According to r2SCAN meta-GGA, intermetallic LaAu (No. 221) has a volume of 26.9 Å³ per atom.
According to r2SCAN+rVV10, Ac$_2$Ge$_2$Te (No. 166) has a volume of 30.6 Å³ per atom.
At the r2SCAN+U level, spinel Cu$_2$GeO$_4$ (No. 141) shows a volume of 10.6 Å³ per atom.
According to r2SCAN meta-GGA, MgAs$_2$O$_6$ (No. 162) has a volume of 10.0 Å³ per atom.
At the r2SCAN meta-GGA level, LaNiSi (lanthanum nickel silicide) (No. 109) shows a volume of 20.4 Å³ per atom.
At the r2SCAN+D4 level, VSe$_4$I (No. 15) shows a volume of 28.1 Å³ per atom.
According to r2SCAN meta-GGA, Nb3AlC2 (P63/mmc) has a volume of 13.4 Å³ per atom.
At the r2SCAN meta-GGA level, intermetallic ZrAgIn$_2$ (No. 123) shows a volume of 20.8 Å³ per atom.
According to r2SCAN+rVV10, La3SnI3 (I4132) has a volume of 38.5 Å³ per atom.
According to r2SCAN meta-GGA, intermetallic Hf$_5$MnRu$_4$ (No. 123) has a volume of 16.5 Å³ per atom.
At the r2SCAN+rVV10 level, (NH$_4$)$_4$(CO$_3$)(HCO$_3$)$_2$·H$_2$O (No. 42) shows a volume of 7.7 Å³ per atom. In the lab, (NH4)4(CO3)(HCO3)2·H2O (Fmm2) shows a volume of 8.10 Å³/atom (diffraction).
According to r2SCAN+rVV10, BaAg2Se2 (P-3m1) has a volume of 26.2 Å³ per atom.
At the r2SCAN+rVV10 level, CuK$_6$Si$_2$O$_8$ (No. 2) shows a volume of 16.6 Å³ per atom.
At the r2SCAN+rVV10 level, BeHgTe2 (#122) shows a volume of 27.7 Å³ per atom.
At the r2SCAN+U level, Sr$_2$MnZrO$_6$ (strontium manganese zirconium oxide) (No. 225) shows a volume of 12.4 Å³ per atom.
At the HSE06 hybrid DFT level, HfV3O9 (Cc) shows a volume of 17.0 Å³ per atom.
According to r2SCAN+rVV10, CaPdSb (calcium palladium antimonide) (No. 62) has a volume of 22.3 Å³ per atom.
According to r2SCAN meta-GGA, Mn$_2$Fe$_3$Ge (manganese iron germanide) (No. 13) has a volume of 12.1 Å³ per atom.
According to r2SCAN meta-GGA, Mn3Pt7 (Cmmm) has a volume of 14.9 Å³ per atom.
At the r2SCAN meta-GGA level, barytocalcite BaCa(CO3)2 shows a volume of 13.3 Å³ per atom. As measured, it has a volume of 13.32 Å³/atom (diffraction).
According to r2SCAN+rVV10, CsNa$_2$Sb (cesium sodium antimonide) (No. 59) has a volume of 38.0 Å³ per atom.
At the r2SCAN meta-GGA level, Cu$_2$PbSe$_2$S (No. 36) shows a volume of 23.4 Å³ per atom.
According to HSE06 hybrid DFT, CsCd$_4$As$_3$ (cesium cadmium arsenide) (No. 123) has a volume of 28.4 Å³ per atom. Experimentally, it has a volume of 27.29 Å³/atom (200 K, diffraction).
At the r2SCAN+rVV10 level, LaBiF$_6$ (lanthanum bismuth fluoride) (No. 38) shows a volume of 13.6 Å³ per atom.
According to r2SCAN meta-GGA, 6H-Mn$_2$ErBa$_3$O$_9$ has a volume of 13.7 Å³ per atom. Experimentally, Mn2ErBa3O9 (Cmc21) has a volume of 14.12 Å³/atom (diffraction).
At the r2SCAN meta-GGA level, ScTi$_4$N$_5$ (scandium titanium nitride) (No. 71) shows a volume of 9.8 Å³ per atom.
According to r2SCAN meta-GGA, LiScSiO4 (Pnma) has a volume of 10.7 Å³ per atom. In the lab, it shows a volume of 10.70 Å³/atom (diffraction).
At the r2SCAN meta-GGA level, intermetallic Mn$_2$Al (No. 139) shows a volume of 13.5 Å³ per atom.
At the r2SCAN meta-GGA level, YHfF$_7$ (yttrium hafnium fluoride) (No. 4) shows a volume of 15.3 Å³ per atom.
According to r2SCAN+rVV10, SnTe5 (P2/m) has a volume of 32.2 Å³ per atom.
At the r2SCAN+U level, Fe$_3$O$_4$ (iron oxide) (No. 74) shows a volume of 10.7 Å³ per atom. When Fe3O4 (Fd-3m) is measured, the volume is 10.56 Å³/atom (diffraction).
According to r2SCAN meta-GGA, NdMn2Ge2 (I4/mmm) has a volume of 19.0 Å³ per atom.